| Crystal | Space group | Case | Method | Remark | Result | experiment |
|---|---|---|---|---|---|---|
| HfZrS4 | - | sheet | BLYP | - | electron affinity 5.0 eV | - |
| ordered SrZr0.5Ti0.5O3 | I4/m | (100) surface plane, 8.3 Å thick layer | r²SCAN+D3(BJ)-ATM | - | ionization energy 6.3 eV | - |
| ordered In0.5Ga0.5S0.5Se0.5 | - | two-dimensional crystal | DFT-r2SCAN | doubtful | electron affinity 3.9 eV | - |
| trigonal Cs3Sb2Br9 | - | Mg-for-Sb substitution, 25% Mg-doped | HSEsol | - | computed widest DOS gap near the Fermi level EF 2.603 eV; computed energy separation between the highest filled and lowest empty states 0.051 eV; maximum site-projected spin moment 0.109 μ_B | undoped Cs3Sb2Br9 (layered vacancy-ordered perovskite, P-3m1): optical gap 2.5 eV (powder, UV-vis reflectance) |
| MoSn2S6 | C2/m | - | vdW-DF | - | magnetization M 0.1 Bohr magnetons per atom | - |
| Ge2SiH | - | two-dimensional crystal, outermost H replaced by F | DFT-r2SCAN | - | ionization energy 7.2 eV | - |
| NbSSe | P63mc | two-dimensional crystal, 3L | PBE+D3(BJ) | - | total DOS at the Fermi energy 0.985 states/eV per atom | - |
| Ge3C | P63mc | neutral Ge-on-C antisite, 32-atom cell, C-rich | DFT (LDA) | doubtful: it includes the strain energy of another functional's geometry | defect formation enthalpy ΔHf -2.7 eV | - |
| ordered InGa0.5Al0.5O3 | R3 | - | MACE-MPA-0 (machine-learned potential) | - | modulus of rigidity (Hill average) 81.32 GPa; Hill-averaged Young's modulus 210.1 GPa; elastic stiffness constant C11 320.3 GPa; elastic stiffness constant C12 146.1 GPa; elastic stiffness constant C13 91.98 GPa; elastic stiffness constant C33 241.4 GPa | - |
| CdZnO2 | P3m1 | (11-20) surface, 5.2 Å film | DFT-PBE | - | mean nearest-neighbor separation 1.978 angstrom; geometric slab thickness excluding atomic radii 3.647 angstrom; minimum distance between any two atoms 1.879 angstrom | - |
| TiCoNiSi6 | I4mm | (100) surface, 5.5 Å film | DFT-PBE | - | work function φ 4.6 eV | - |
| Li2MgAg3 | P-3m1 | - | DFT-PBE | - | atomic volume 17 Å³ per atom | - |